First-principles data

In the lab, unstrained V3Ga (phase not stated) shows a band gap of 0 eV (a metal, no gap). When vanadium-gallium (V3Ga) [Pm-3n] (constrained to the Nb3Ga lattice) is calculated with HISS, the computed bandgap energy is 0.00 eV.

When YScIn2N4 [R3m] (-2% uniaxial strain along [0001]) is calculated with LDA, the computed bandgap energy is 1.07 eV.

When BaNi2Si2N [I4/mmm] is calculated with HSE06, the electronic density of states near the Fermi level (within about 0.2 eV) is 0.279 states/eV per atom, the G_VRH is 53.94 GPa, the E_Hill is 141.2 GPa, the single-crystal elastic constant C11 is 163.0 GPa, the single-crystal elastic constant C12 is 85.13 GPa and the single-crystal elastic constant C13 is 100.0 GPa.

When ScInN2 [C2/m] is calculated with PBEsol, the Debye temperature ΘD from the average sound velocity is 606.7 K.

When AgPt [P4/nmm] (4/4 superlattice) is calculated with r2SCAN, the intrinsic resistivity at 300 K is 12.0 uOhm cm.

Experiment gives unstrained GeS2 (amorphous, glass) an optical gap of 3.2 eV (approximate). When tetragonal germanium disulfide [I-42d] (constrained to the SiS2 lattice) is calculated with DD-r2SCANH, the computed bandgap energy is 3.81 eV.

When Hf5Mg [P4/mmm] is calculated with HISS, the computed bandgap energy is 0.00 eV.

When Cu2ZnCdV2O8 [C2/m] ((001) in-plane biaxial strain of +4.5%, no out-of-plane cell relaxation) is calculated with r2SCAN, the lowest zone-center optical phonon frequency (negative if imaginary) is 25.38 cm⁻¹, the average electronic part of the relative permittivity is 5.758 and the direction-averaged n(0) is 2.400.

When KCuCdS2 [Cmme] is calculated with PBEsol, the volume is 23.6 Å^3/atom.

When Pb4CdS5 [R-3m] is calculated with PBEsol, the single-crystal elastic constant C13 is 50.24 GPa, the single-crystal elastic constant C33 is 91.44 GPa, the single-crystal elastic constant C44 is 36.95 GPa, the Voigt-Reuss-Hill Poisson ratio ν_VRH is 0.316, the polycrystalline longitudinal sound velocity is 3.657 km/s and the polycrystalline shear wave velocity is 1.898 km/s.

We ran PET-MAD-S 1.6 (machine-learned potential) on Ti6Ga2C [P4/mmm] and found that its formation energy per atom is -0.56 eV atom⁻¹.

When CoB [Cmcm] is calculated with PBEsol (remark: without LO-TO splitting), the highest Γ-point phonon frequency is 698 cm⁻¹.

When aluminum monoxycarbide (Al2CO) [R-3m] (+0.75% biaxial strain parallel to (10-10)) is calculated with evGW0@PBEsol, the computed bandgap energy is 1.90 eV.

We ran PBEsol on WMoN [P4/nmm] and found that its volume is 11.8 Å^3/atom.

When ferroelectric LiNbO3 [R3c] (at 12 GPa) is calculated with PBEsol+DMFT, the maximum PM-phase persistent d-shell moment is 0.006 μ_B and the largest instantaneous d-shell magnetic moment is 1.356 μ_B.

We ran PET-OMat-S (machine-learned potential) on Zr2VAl3 [R-3m] (-2.4% uniaxial strain along [0001]) and found that its volume is 17.6 Å^3/atom.

When Mg2AgAl [P6_3/mmc] (constrained to the Mg2PdAl lattice) is calculated with LDA, the electronic density of states near the Fermi level (within about 0.2 eV) is 0.273 states/eV per atom.

When Sc2Pt3Al [R-3m] is calculated with rMS-RPBEl, the formation energy per atom is -1.22 eV atom⁻¹.

When Rb2CaI3Cl [Immm] is calculated with PBEsol, the computed min. direct gap is 3.852 eV.

We ran PBEsol+SOC on Mn2Ge2STe3 [R3m] (remark: not the ground state) and found that its net magnetization is 1.23 Bohr magnetons per atom.

We ran HSE06 on CuMg3Zn2 [Amm2] and found that its formation energy per atom is -0.06 eV atom⁻¹.

In the lab, unstrained WS2 (P63/mmc) shows a highest zone-centre phonon of 438.3 cm⁻¹ (powder, 300 K, infrared reflectance). When 3R-tungsten disulfide (under uniaxial strain of -2.4% in the [1-100] direction, other dimensions fixed) is calculated with optB88-vdW (remark: without LO-TO splitting), the highest Γ-point phonon frequency is 431 cm⁻¹.

When Sc3Y2GaN6 [P-6m2] is calculated with PET-MAD-S 1.6+D3(BJ) (machine-learned potential) (remark: without LO-TO splitting), the highest Γ-point phonon frequency is 761 cm⁻¹.

We ran HSE12s on TiIrAgCu [F-43m] (constrained to the TiIrPdCu lattice) and found that its electronic density of states near the Fermi level (within about 0.2 eV) is 0.505 states/eV per atom and its mean magnitude of the group velocity on the Fermi surface is 5.239 10⁵ m/s.

When LaAuO2 [P6_3/mmc] is calculated with r2SCAN (remark: without LO-TO splitting), the highest Γ-point phonon frequency is 655 cm⁻¹.

Experimentally, In2Te (phase not stated) has a formation enthalpy of -19.1 kcal/mol (298 K). When In2Te [P-3m1] is calculated with MACE-MPA-0 (machine-learned potential), the formation energy per atom is -0.23 eV atom⁻¹.

When BaSrMgB2S6 [Cm] (-2% biaxial strain parallel to (100)) is calculated with rev-vdW-DF2, the computed bandgap energy is 1.54 eV.

When NaLi2Sb [Fm-3m] is calculated with HSE06, the unit-cell parameter a is 6.798 angstrom, the ρ is 3.354 g/cm3, the mean nearest-neighbour (NN) spacing is 2.944 angstrom, the average distance from Li to its 8 nearest neighbors is 2.944 angstrom and the average distance from Na to its 8 nearest neighbors is 2.944 angstrom.

In the lab, ZnP2 (P41212) shows a volume of 19.99 Å³/atom (diffraction). We ran SevenNet-0 (machine-learned potential) on zinc diphosphide (ZnP2) [Pna2_1] and found that its volume is 20.2 Å^3/atom.

We ran PET-OMat-S+D3(BJ) (machine-learned potential) on CdMg3SeTe3 [Amm2] (remark: without LO-TO splitting) and found that its highest Γ-point phonon frequency is 289 cm⁻¹.

When CaAl2As2 [R-3m] is calculated with N12-SX, the computed bandgap energy is 0.62 eV.

When CsY2TlS4 [P-6m2] is calculated with HSE06, the computed bandgap energy is 2.71 eV.